First-principles data

crystal	symmetry	case	theory	remark	result	measured
Li4AsH	I4_1/a	-2.25% uniaxial strain along [001]	r2SCAN+D3(BJ)-ATM	-	low-frequency dielectric constant 17.1	-
indium lutetium oxide (InLuO3)	P3m1	-	MACE-MPA-0 (machine-learned potential)	-	bulk modulus B 156 GPa	-
Co2Ni2Mn intermetallic	R-3m	-	PET-OMat-S (machine-learned potential)	without LO-TO splitting	highest Γ-point phonon frequency 273 cm⁻¹	-
WSO6	P4/mmm	-	PBE	doubtful	density of states within about 0.2 eV of the Fermi energy 0.343 states/eV per atom	-
Li2SbNbO6	R-3	+0.75% uniaxial strain along [0001]	MACE-MPA-0 (machine-learned potential)	-	V/N 11.0 Å³ per atom	-
Pr3MnBi5 intermetallic	P6_3/mcm	-	PBE	-	V/N 29.8 Å³ per atom	volume = 28.43 Å³/atom (193 K, diffraction)
niobium tungsten molybdenum sulfide (NbWMoS6)	Cm	+2% biaxial strain in the (100) plane	optB86b-vdW	-	density of states within about 0.2 eV of the Fermi energy 0.331 states/eV per atom	-
magnesium zinc selenide (Mg3ZnSe4)	P3m1	on the lattice of Cd3ZnSe4	PBEsol	-	calculated band gap 1.65 eV	-
copper lead oxide (Cu2PbO2)	C2/c	+1.12% shear strain between [001] and [010]	PET-OMat-S (machine-learned potential)	-	E_strain 0.140 meV atom⁻¹; τ 0.267 GPa	-
lithium osmium oxide (LiOsO3)	R-3c	+1.5% biaxial strain in the (0001) plane, other dimensions held	PBE	-	mean NN distance 1.970 Å; smallest first-neighbour distance of oxygen 1.968 Å; largest O–ligand distance in the first coordination shell 1.975 Å	-
FeCoPtNi intermetallic	Pmm2	+1.6% uniaxial strain along [010]	r²SCAN	-	density of states within about 0.2 eV of the Fermi energy 0.802 states/eV per atom; average v_F 3.250 10⁵ m/s; spin polarisation of the electronic states near the Fermi level -62.66 %; largest single-site spin moment (m_max) 3.044 Bohr magnetons	-
CaCO3	Pnma	+1.6% biaxial strain in the (001) plane, other dimensions held	LDA	-	conduction-band effective mass 1.30 m0	-
SbTaS2Se2	P-6m2	+1% uniaxial strain along [11-20]	vdW-DF-C09	-	calculated band gap 0.00 eV	-
TiSSe	-	freestanding sheet, +1.2% biaxial strain in its plane	LDA	-	workfunction 5.64 eV	-
rubidium tantalum niobium oxide (Rb2TaNbO6)	Fm-3m	on the lattice of K2TaNbO6	PBEsol	without LO-TO splitting	highest Γ-point phonon frequency 895 cm⁻¹	-
B3V3N8	Pm	-	PBE	doubtful	ΔH_f -0.53 eV/atom	-